MACE-MPA-0+D3(BJ) (machine-learned potential) predicts that ZrSi3O8 in P2/m has a bulk modulus B0 of 271 GPa.
PBEsol gives CoNi2Si6 in P-3m1 (uniaxial strain ε = -1.2% along [0001]) (remark: doubtful) a strain energy of 1.805 meV per atom.
SevenNet-l3i5+D3(BJ) (machine-learned potential) gives ordered BaZr0.5Ti0.5O3 in Fm-3m ((110)-plane biaxial strain: +0.8%) a volume of 14.1 Å³/atom.
PBE+U gives K2YV5O15 in Cmmm a magnetization M of 0.00 μB per atom.
PET-OMat-S (machine-learned potential) predicts that ordered ZnS0.6Te0.4 in I-4m2 has a Hill shear modulus of 27.13 GPa, an E_VRH of 70.09 GPa, a single-crystal elastic constant C11 of 101.8 GPa, a single-crystal elastic constant C12 of 24.34 GPa, a single-crystal elastic constant C13 of 44.32 GPa and a single-crystal elastic constant C33 of 75.94 GPa.
revPBE predicts that ordered Zr0.25Ti0.75N in Cmmm (remark: doubtful: it includes the strain energy of another functional's geometry) has a formation energy of -1.76 eV per atom.
PBE gives MnFeCoNi5 in Pmm2 a DOS within ~0.2 eV of EF of 0.760 states/eV per atom, a near-EF spin polarization of -13.68 % and a highest spin moment of any atom of 3.059 μB.
WC predicts that LaBiAl2O6 in R32 has a calculated band gap Eg of 2.60 eV.
rev-vdW-DF2 gives a sheet of WAsBr (under an in-plane biaxial strain of +1%) (remark: doubtful) an electron affinity (EA) of 5.00 eV.
PBEsol gives Ir2CoAl3 in C2/m (uniaxial strain ε = -1.2% along [010]) a DOS within ~0.4 eV of EF of 0.323 states/eV per atom, a near-EF spin polarization of 13.74 %, a highest spin moment of any atom of 0.223 μB, a strain energy of 1.363 meV per atom and a σ_uniaxial (tensile > 0) of -3.037 GPa.
r2SCAN gives Ta2Nb2WC5 in R-3m (+2% biaxial strain in the (0001) plane) a volume of 11.4 Å³/atom.
WC gives PdMg in P4/mmm a lowest optical phonon frequency at Γ (imaginary shown as negative) of 241.1 cm^-1.
r2SCAN gives ScBN2 in I4_1/amd (pressurized to 5 GPa) (remark: doubtful) an enthalpy relative to the P3m1 phase of -115.1 meV per atom.
PBEsol predicts that GeZrTi2O8 in I-4m2 (constrained to the HfZrTi2O8 lattice) has a calculated band gap Eg of 1.22 eV.
r²SCAN+rVV10 gives ordered CdS0.5Te0.5 in Cm (remark: doubtful: it includes the strain energy of another functional's geometry) a formation energy of -0.61 eV per atom.
HSEsol predicts that a sheet of hafnium nitride iodide (under an in-plane biaxial strain of +2%) has a calculated band gap Eg of 1.94 eV.
PBE0@PBE predicts that Cd6S3Se2Te in P31m (+3% [1-100] uniaxial strain, lateral dimensions fixed) has a calculated lowest direct band-gap energy E_dir of 1.920 eV.
PBEsol predicts that diiron arsenide in P4/nmm (FM) has a formation energy of -0.13 eV per atom.
PBE gives zinc-blende SiGe in F-43m (+2.4% biaxial strain in the (110) plane, other dimensions held) a calculated band gap Eg of 0.38 eV. Experiment gives Si0.5Ge0.5 (alloy, amorphous) an optical gap of 1.43 eV (film, hydrogenated a-Si,Ge:H, about 50 at.% Ge, magnetron sputtered, Tauc plot).
r2SCAN predicts that PtCoO2 delafossite (-4.5% [11-20] uniaxial strain, lateral dimensions fixed) has a calculated band gap Eg of 0.00 eV. As measured, unstrained PtCoO2 (delafossite 3R, R-3m) has a band gap of 0 eV (metallic, no gap).
PET-OMat-S (machine-learned potential) predicts that TaVC in P3m1 has a volume of 12.5 Å³/atom.
PBE+U gives KMn3NbO9 in Pmn2_1 a volume of 12.7 Å³/atom.
PBEsol predicts that AlInP2 in P4/mmm has a volume of 18.3 Å³/atom.
PBEsol predicts that potassium hexafluorogermanate in P-3m1 (uniaxial strain ε = -1% along [0001]) has an average strain perpendicular to the loading direction of 0.180 %.
r2SCAN predicts that TiSiC2 in R3m ((0001)-plane biaxial strain: +1%) (remark: without LO-TO splitting) has a highest optical phonon frequency at Γ of 761 cm^-1.
PBE predicts that a sheet of CuInTe2 has a length of lattice vector a of 4.325 Å, a mean distance to the closest neighbouring atom of 2.811 Å and a thickness t measured between outermost atomic centres of 3.592 Å.
LDA gives Sr2TiSnO6 in P4/mbm (remark: doubtful: it includes the strain energy of another functional's geometry) a formation energy of -3.09 eV per atom.
LDA gives La2Ag2Zr3O10 in I4/mmm (remark: doubtful) a harmonic average of the effective mass of holes over crystal directions of 2.116 mₑ.
PBE predicts that ordered Hf0.75Zr0.25N in R-3m ((10-10)-plane biaxial strain: +1%) has an out-of-plane strain normal to (10-10) of -0.737 %.
r²SCAN+rVV10 gives ScPb2TaO6 in Amm2 a volume of 13.6 Å³/atom.
PBEsol predicts that A15 Nb3Pt in Pm-3n ((001)-plane biaxial strain: +2%) has a DOS within ~0.2 eV of EF of 1.238 states/eV per atom, a strain energy of 18.22 meV per atom and an average in-plane stress (σxx + σyy)/2 (tensile > 0) of 8.466 GPa.
PBEsol gives V2RhCoGe2 in Pmn2_1 a volume of 13.3 Å³/atom.